formula; symmetry; system; method; remark; highest phonon wavenumber at q = 0 (without LO–TO splitting) [cm⁻¹]; expt.
rhombohedral Mg2Se4TeZn3; R3m, rhombohedral; -; PBEsol; without LO-TO splitting; 334; -
Sn4Zn2S3Se3; P3m1; -; LDA; without LO-TO splitting; 337; -
monoclinic Se2Te2WZr; P2/m, monoclinic; -; rev-vdW-DF2; without LO-TO splitting; 252; -
Zn3Sc2O6; R3m; -; r2SCAN; without LO-TO splitting; 701; -
CoAl2; Cmcm; -; PET-OMat-S (machine-learned potential); without LO-TO splitting; 441; -
YScO3; R3c; -; r2SCAN; without LO-TO splitting; 649; -
YCuSnSe2S; Cc; -1.2% biaxial strain in the (100) plane; PBEsol; without LO-TO splitting; 273; -
trigonal MgS2Zn; P3m1, trigonal; at 4 GPa; PBEsol; without LO-TO splitting; 393; -
tetragonal AlInP2; I-42d, tetragonal; +3% biaxial strain in the (001) plane, other dimensions held; LDA; without LO-TO splitting; 407; -
cubic AlCr3; Fm-3m, cubic; -; SevenNet-0 (machine-learned potential); without LO-TO splitting; 324; -
trigonal F6PdRb2; P-3m1, trigonal; -; PBEsol; without LO-TO splitting; 576; -
In2Te2BrI; Cm; -; r²SCAN+D3(BJ); without LO-TO splitting; 233; -
monoclinic niobium diarsenide; C2/m, monoclinic; +3% biaxial strain in the (100) plane; r2SCAN; without LO-TO splitting; 275; unstrained NbAs2 (monoclinic, C2/m): highest zone-centre phonon = 300 cm⁻¹ (single crystal, 10 K, polarized Raman scattering)
open-framework silicon (Si24); -; -1% biaxial strain in the (010) plane; HSE06; without LO-TO splitting; 555; unstrained Si (diamond cubic, Fd-3m): highest zone-centre phonon = 520 cm⁻¹ (single crystal, micro-Raman)
monoclinic C3Cd2N6Zn; C2/m, monoclinic; -1% biaxial strain in the (010) plane; r2SCAN; without LO-TO splitting; 2060; -
monoclinic Cl2INa; C2/c, monoclinic; -; MACE-MPA-0 (machine-learned potential); without LO-TO splitting; 274; -